revPBE run on SiGe11 [P3m1], Tl substituting for Si, 1 in 4 (remark: doubtful: the moment doesn't fit the electron count, so bands are partly filled on this k-mesh) finished: total spin moment per cell = 0.593 μ_B, largest atomic spin magnetic moment = 0.092 μ_B
r2SCAN+rVV10 run on Al3GaO6 [R-3, no. 148], neutral V_Al (site 1 of 2), 40-atom cell, from the pure elements (remark: doubtful: it includes the strain energy of another functional's geometry) finished: energy of formation = 13.45 eV
LDA run on SnGeSe2 [Pmc21, no. 26], sheet, 2 layers (remark: doubtful) finished: ionization potential (IP) = 5.01 eV
LDA run on boron nitride (BN) [P-6m2, no. 187], sheet, 1 layer finished: electron affinity (EA) = 1.47 eV [experiment: BN (cubic, F-43m): electron affinity -0.3 eV]
GGA-PBEsol run on 2H delafossite copper indium oxide, Pb_In, 1 in 8 (remark: doubtful) finished: total spin moment per cell = 0.107 μ_B, largest atomic spin magnetic moment = 0.018 μ_B
GGA-PBEsol run on strontium hafnium oxide (SrHfO3) [Pnma, no. 62], (001)-oriented surface, 5.7 Å film finished: ionization potential (IP) = 5.33 eV
r²SCAN run on tin monocarbide (SnC) [P63mc, no. 186], N_C (site 2 of 3), 1 in 24 finished: lattice constant a = 3.571 angstrom, cell parameter along the c axis = 17.50 angstrom, ⟨d⟩ from the doped site to its 4 NNs = 2.207 angstrom, atomic volume change ΔΩ/Ω0 = 0.271 %
LDA run on Pb2SSe (110) [P2/m, no. 10], 11.0 Å film finished: theoretical band-gap energy = 0.63 eV [experiment: bulk PbS0.5Se0.5 (alloy, Fm-3m): band gap 0.33 eV (300 K)]
GGA-PBE run on layered hexagonal aluminium nitride (0001), 10.5 Å film finished: γ_surf = 0.78 J m⁻²
GGA-PBE run on Hf5Zr [P-6m2], Ta substituting for Hf (site 2 of 3), 1 in 20 finished: density of states within about 0.4 eV of the Fermi energy = 0.908 states/eV per atom
PET-MAD-S 1.6 (machine-learned potential) run on B2 RuAl [Pm-3m], (110) surface, 10.5 Å film finished: γ_surf = 2.45 J m⁻²
GGA-PBEsol run on hafnium titanate (HfTiO4) [Pc, no. 7], (010)-oriented surface, 4.7 Å film finished: mean distance to the closest neighbouring atom = 1.854 angstrom, film thickness (nucleus to nucleus) = 4.178 angstrom, shortest interatomic distance = 1.813 angstrom
r²SCAN run on Sn5CGe4 [Imm2, no. 44] (remark: doubtful: it includes the strain energy of another functional's geometry) finished: heat of formation = 0.27 eV atom⁻¹
GGA-PBEsol run on Sn8AuPd [C222, no. 21] finished: lattice constant a = 6.464 angstrom, b-axis length = 11.51 angstrom, cell parameter along the c axis = 6.499 angstrom, theoretical density = 8.608 g/cm³, mean distance to the closest neighbouring atom = 2.794 angstrom, shortest interatomic distance = 2.782 angstrom
GGA-PBEsol run on SnSiO4 [Cmmm, no. 65] finished: Γ-point frequency of the computational cell's topmost phonon branch = 826.2 cm-1
HSE06@PBE run on W2SSe3 [Pmc21, no. 26] finished: theoretical minimum direct band gap = 1.733 eV
Stillinger-Weber (force field) run on Cd2SeTe [P3m1] finished: volume = 30.7 Å³ per atom
PBE+D3(BJ) run on Ga2SeS [R3m, no. 160], sheet, 2 layers (remark: doubtful) finished: electron affinity (EA) = 4.30 eV
MACE-MPA-0 (machine-learned potential) run on Li2TaNbO6 [R3], neutral Nb vacancy, 40-atom cell, from the pure elements finished: energy of formation = 13.90 eV
PET-OMat-S (machine-learned potential) run on FeCoPd [I4mm], (100) surface, 5.8 Å film finished: γ_surf = 1.77 J m⁻²
MACE-MPA-0 (machine-learned potential) run on GaIn4P3As2 [R3m, no. 160] finished: heat of formation = -0.24 eV atom⁻¹
GLLB-SC run on Ge2SeTe [P21/m] finished: harmonic average of the effective mass of holes over crystal directions = 0.583 m_0
revPBE run on GeSnO4 [P21/c], (001) surface, 10.3 Å film finished: ionization potential (IP) = 6.88 eV
LDA run on YSc2AlN4 [Pmm2] (remark: doubtful: the gap is so narrow that the bands may be inverted) finished: me* = 0.17 m_0
r²SCAN run on AlIn2GaO6 [P-6m2], neutral In vacancy, 40-atom cell, from the pure elements (remark: doubtful: it includes the strain energy of another functional's geometry) finished: energy of formation = 9.72 eV
GGA-PBEsol run on Pa2SO3 [Pn-3m, no. 224] finished: theoretical density = 9.770 g/cm³, mean distance to the closest neighbouring atom = 2.464 angstrom, lattice constant a = 5.691 angstrom, mean O–neighbor distance (4 nearest neighbors) = 2.464 angstrom, mean S–neighbor distance (4 nearest neighbors) = 2.464 angstrom
LDA run on hcp Ni [P63/mmc], (10-10) surface, 17.2 Å film finished: theoretical band-gap energy = 0.00 eV [experiment: bulk Ni (phase not stated): band gap 0 eV (a metal, no gap)]
GGA-PBE run on Ni9Fe2Mn [P4/mmm, no. 123] finished: density of states within about 0.4 eV of the Fermi energy = 0.804 states/eV per atom, degree of spin polarisation around EF = -34.51 %, largest atomic spin magnetic moment = 3.208 μ_B
HSE run on SbVSe4, sheet finished: largest atomic spin magnetic moment = 1.696 μ_B
GGA-PBEsol run on Ga10AlInP10As2 [P1], neutral P interstitial, 24-atom cell finished: maximum host-atom displacement Δr_max = 0.744 angstrom
EAM (force field) run on hcp elemental ruthenium (10-10), 14.1 Å film finished: γ_surf = 2.93 J m⁻²
LAK run on WReS3Se [P3m1, no. 156] (remark: doubtful: the average over energy may be far from the value at the Fermi level itself, and can even change the other way) finished: density of states within about 0.4 eV of the Fermi energy = 0.250 states/eV per atom